DFT results

Measurements on DyRhIn (P-62m) find a volume of 20.84 Å³/atom (diffraction). r2SCAN predicts that DyRhIn in P-62m has a volume of 20.9 Å³ per atom.
HSE06 predicts that olivine ScLiGeO4 has a theoretical band gap of 5.96 eV.
r2SCAN predicts that Pu2Rb2F7 in Cmmm, #65 has a magnetic moment of 1.00 μB per atom.
r2SCAN+U predicts that Bi2NiRhO8 in P2/m has a largest spin moment within a sphere of 1.64 μB.
r2SCAN gives PtTe in Cmcm, #63 a permittivity at 633 nm (ε1) of -5.9 and a permittivity at 633 nm (ε2) of 13.
r2SCAN+rVV10 gives Sn2Sr6NF in Fm-3m, #225 an energy above hull of 0.0 meV/atom, a cohesive energy of 3.81 eV/atom, a density of 4.72 g/cm³ and a formation energy with spin-orbit coupling of -1.384 eV/atom.
r2SCAN predicts that Pt4CaGe12 in Im-3, #204 has a states at the Fermi level of 0.47 per eV per atom.
r2SCAN predicts that BaPdAsO6 in P312 has a colour CIELAB (L*) of 49, a colour CIELAB (a*) of -6, a colour CIELAB (b*) of -9 and a colour CIELAB (C*) of 10.